Computed values

Ti5Te4 (I4/m), at 0.5 GPa / GGA-PBEsol / volume: 20 Å³/atom; vs experiment: Ti5Te4 (I4/m) at ambient pressure: volume = 21.65 Å³/atom (diffraction)
orthorhombic NbPd<sub>6</sub>Cu (No. 65), P4/mmm order / PET-OMat-S (machine-learned potential) / volume: 15 Å³/atom
polydymite (trinickel tetrasulfide), at 8 GPa / GGA-PBEsol / volume: 14 Å³/atom; vs experiment: Ni3S4 (Fd-3m) at ambient pressure: volume = 16.05 Å³/atom (diffraction)
tetragonal La<sub>2</sub>MoO<sub>6</sub> (No. 121), at 12 GPa / PET-OMAD-S (machine-learned potential) / volume: 15 Å³/atom; vs experiment: La2MoO6 (I-42m) at ambient pressure: volume = 14.85 Å³/atom (diffraction)
monoclinic PbGe<sub>3</sub>O<sub>8</sub> (No. 12), +1.6% uniaxial strain along [010] / GGA-PBEsol / volume: 11 Å³/atom
triclinic InSe<sub>2</sub> (No. 1) / GGA-PBEsol (remark: doubtful: this method may have relaxed the cell to another structure than the given one) / volume: 27 Å³/atom
BaSeBr (Immm) / r²SCAN / volume: 37 Å³/atom
monoclinic Mg<sub>3</sub>Sn<sub>2</sub>Se<sub>2</sub>Te<sub>3</sub> (No. 12) / GGA-PBEsol / volume: 26 Å³/atom
MnFe3PtNi3 (Imm2) / GGA-PBEsol / volume: 11 Å³/atom
tetragonal NbZn<sub>2</sub> (No. 139) / PET-OMat-S (machine-learned potential) / volume: 16 Å³/atom; vs experiment: NbZn2 (P63/mmc): volume = 15.02 Å³/atom (diffraction)
monoclinic TaW<sub>2</sub>Ti<sub>4</sub>Mo<sub>2</sub> (No. 12) / MACE-MPA-0 (machine-learned potential) / volume: 16 Å³/atom
HfTaS₂Se₂ (C2/m, #12), -0.75% isotropic strain within the (100) plane / rev-vdW-DF2 / volume: 22 Å³/atom
Sn7SSe5Te (R3m) / PET-OMat-S (machine-learned potential) / volume: 28 Å³/atom
alpha-H₂O₄U / PBEsol+U+SOC / volume: 11 Å³/atom; vs experiment: H2O4U (Pbca): volume = 12.59 Å³/atom (diffraction)
trigonal GaAlP<sub>2</sub> (No. 156) / PET-OMat-S+D3(BJ) (machine-learned potential) / volume: 20 Å³/atom
trigonal Sn<sub>5</sub>Pb<sub>4</sub>Si<sub>3</sub> (No. 156), at 1 GPa / PET-OMat-S (machine-learned potential) / volume: 33 Å³/atom
B2 scandium arsenide / r²SCAN / volume: 19 Å³/atom; vs experiment: ScAs (Fm-3m): volume = 20.39 Å³/atom (diffraction)
Mg3Zn3S4Se2 (P3m1), -2% uniaxial strain along [1-100] / r²SCAN / volume: 22 Å³/atom
monoclinic As<sub>3</sub>N<sub>5</sub> (No. 15), at 10 GPa / GGA-PBEsol / volume: 12 Å³/atom
rhombohedral In<sub>5</sub>Al<sub>3</sub>P<sub>4</sub>Sb<sub>4</sub> (No. 160), +1.6% biaxial strain in the (0001) plane / GGA-PBEsol / volume: 28 Å³/atom
tetragonal Ba<sub>2</sub>OsN<sub>2</sub> (No. 139) / TM / volume: 22 Å³/atom
hexagonal Ru<sub>7</sub>Co (No. 187) / r²SCAN / volume: 13 Å³/atom
TlHBr2 (I4/mcm) / SG4 / volume: 27 Å³/atom
hexagonal NbCo<sub>2</sub> (No. 194), -1.5% biaxial strain in the (10-10) plane / GGA-PBEsol / volume: 12 Å³/atom; vs experiment: unstrained NbCo2 (Fd-3m): volume = 12.95 Å³/atom (diffraction)
BaCu2S2 (I4/mmm) / r²SCAN / volume: 19 Å³/atom; vs experiment: BaCu2S2 (Pnma): volume = 19.67 Å³/atom (diffraction)
monoclinic C<sub>7</sub>H<sub>4</sub>Cl<sub>2</sub>O (No. 4), at 4 GPa / r2SCAN+D3(BJ) / volume: 10 Å³/atom; vs experiment: C7H4Cl2O (P21) at ambient pressure: volume = 12.56 Å³/atom (120 K, diffraction)
orthorhombic Sc<sub>4</sub>Bi<sub>3</sub>Se (No. 65), at 3 GPa / PET-OMAD-S (machine-learned potential) / volume: 24 Å³/atom
zinc-blende SiGe, +2% uniaxial strain along [001] / GFN1-xTB (tight binding) / volume: 23 Å³/atom
CoPtNi2Si4 (I4mm), -1.2% biaxial strain in the (001) plane / HSE / volume: 12 Å³/atom
trigonal ZrSe<sub>2</sub>O<sub>6</sub> (No. 164), -1.5% biaxial strain in the (0001) plane / MACE-MPA-0+D3(BJ) (machine-learned potential) / volume: 16 Å³/atom
TiTe3Se (Ama2) / optB88-vdW / volume: 29 Å³/atom
orthorhombic Zr<sub>2</sub>NbReS<sub>8</sub> (No. 44), +1.5% uniaxial strain along [001] / rVV10 / volume: 21 Å³/atom